Calculated properties

DFT (r2SCAN) gives Zn2AgBa (Cmcm) an electronic density of states at the Fermi level N(E_F) of 0.50 per eV per atom. DFT (r2SCAN) predicts that AlGa2La (Cmcm) has an electric field gradient (EFG) V_zz at lanthanum nuclei of -2.13 ×10²¹ V/m², a quadrupole asymmetry parameter for lanthanum of 0.75, an absolute value of the nuclear quadrupole coupling constant of lanthanum of 10.6 MHz, a La NQR frequency ν_NQR (highest line) of 2.14 MHz, an electric field gradient (EFG) V_zz at gallium nuclei of -1.65 ×10²¹ V/m² and a quadrupole asymmetry parameter for gallium of 0.35. DFT (r2SCAN) predicts that Al4GeO8 (C2/m) has a shear modulus of elasticity of 109 GPa, an E of 276 GPa, a transverse contraction ratio of 0.26, a ρ_calc of 3.99 g/cm³, a bulk modulus of elasticity of 185 GPa and a universal anisotropy index A^U of 0.52. As measured, Al4GeO8 (phase not stated) has a density of 3.63 g/cm³. DFT (r2SCAN) predicts that Au3V2 (P4/nmm) has an electronic density of states at the Fermi level N(E_F) of 0.50 per eV per atom. r2SCAN+rVV10 gives LaY3Se6 (P21/m) an electron effective mass m_e* along the b direction of 0.43 mₑ, an electron effective mass at 18° from c* of 0.91 mₑ and a m_e* at 18° from a of 1.6 mₑ. r2SCAN+rVV10 gives NbCrSe4 (P-6m2) an electronic density of states at the Fermi level N(E_F) of 0.29 per eV per atom. DFT (r2SCAN) predicts that BiSnSr4 (P4/mmm) has a mean Bader charge on strontium atoms of 1.29 e, a mean Bader charge on tin atoms of -2.82 e and a mean Bader charge on bismuth atoms of -2.33 e. hybrid DFT (HSE06) gives Cu2BaSe2 (I4/mmm) a theoretical smallest direct band-gap energy E_g,dir of 1.22 eV and a theoretical E_g (with SOC) of 1.16 eV. Experiment gives Cu2BaSe2 (Pnma) a band gap of 1.63 eV (diffuse reflectance). DFT (r2SCAN) gives InRu5Zr2Si2 (P4/mbm) an avg. Im ε_inter for λ from 800 to 2500 nm of 15. DFT (r2SCAN) predicts that AlMn6Si (P4/mmm) has an avg. Im ε_inter for λ from 800 to 2500 nm of 29. DFT (r2SCAN) predicts that Sr2AgIn4Ga3 (P-4m2) has a free-carrier plasma frequency of 4.21 eV, a square root of the mean-square Fermi velocity of 7.62 ×10⁵ m/s, a bulk resistivity × electron mean free path of 22.6 ×10⁻¹⁶ Ω m², a lowest plasma frequency ω_p of 2.40 eV, a largest intraband plasma frequency of 4.87 eV and a figure of merit ρλ along the optimal transport axis of 17.4 ×10⁻¹⁶ Ω m². DFT (r2SCAN) predicts that Al2MnNb6 (P-62m) has a minimum Nb–Mn interatomic distance of 2.49 Å and a minimum Nb–Al interatomic distance of 2.76 Å. DFT (r2SCAN) gives Ti6PdSn (Pm-3) a Ti magnetic moment of 0.06 μB. DFT (r2SCAN) predicts that Ga3Zn2Ag2 (C2/m) has a partial DOS of Ag 4d states at E_F per eV and Ag atom of 0.056, a partial DOS of Zn 3d states at E_F per eV and Zn atom of 0.008, a partial DOS of Ga 4s states at E_F per eV and Ga atom of 0.077 and a partial DOS of Ga 4p states at E_F per eV and Ga atom of 0.34. DFT (r2SCAN) gives Nb2O3F3 (R-3m) an electronic density of states at the Fermi level N(E_F) of 0.31 per eV per atom. DFT (r2SCAN) predicts that ZrBeCd (Cmcm) has an average volume per atom of 17.4 Å3/atom. r2SCAN+U gives Cu2NiMn3O8 (R-3m) a shear modulus of elasticity of 57.8 GPa, an E of 156 GPa, a transverse contraction ratio of 0.35, a ρ_calc of 5.58 g/cm³, a bulk modulus of elasticity of 172 GPa and a universal anisotropy index A^U of 0.48. DFT (r2SCAN) predicts that CsNaBe2F6 (C2/c) has an electron effective mass m* of 0.56 mₑ. DFT (r2SCAN) predicts that Y6AsN2S2 (C2/m) has a width of the hyperbolic region of 0.00 eV and an avg. Im ε_inter for λ from 800 to 2500 nm of 17. DFT (r2SCAN) predicts that KTbSe2O8 (P-3) has an electron effective mass m* of 0.61 mₑ. r2SCAN+rVV10 shifted to the HSE06 gap predicts that C19H16O (Cc) has an absorption threshold for vertical transitions at α = 1 μm⁻¹ of 3.08 eV, a theoretical optical absorption onset relative to E_g of 0.00 eV, an absorption threshold for vertical transitions at α = 10 μm⁻¹ of 3.13 eV, a linear absorption coefficient (direct transitions, 589 nm) of 0.00 per μm and an ideal solar cell efficiency for a 0.5 μm thick absorber with direct absorption only of 3.7 %. DFT (r2SCAN) predicts that ScTi3Rh12 (P4/mmm) has an intensity reflection coefficient at 450 nm of 65 %, an intensity reflection coefficient at 550 nm of 64 %, an intensity reflection coefficient at 633 nm of 67 % and an intensity reflection coefficient at 650 nm of 67 %. DFT (r2SCAN) gives TiInMgS4 (Imma) an average QTAIM atomic volume of Mg of 6.6 Å³, an average QTAIM atomic volume of In of 14.9 Å³, an average QTAIM atomic volume of Ti of 10.0 Å³ and an average QTAIM atomic volume of S of 29.4 Å³. DFT (r2SCAN) predicts that MgCaGe (Pnma) has a slope of E_g versus pressure of -11.5 meV/GPa, a theoretical change in band gap per unit volumetric strain of 0.59 eV, a theoretical slope of the minimum direct gap vs. ln(V/V_0) of 1.42 eV and a bulk modulus of elasticity of 51.1 GPa.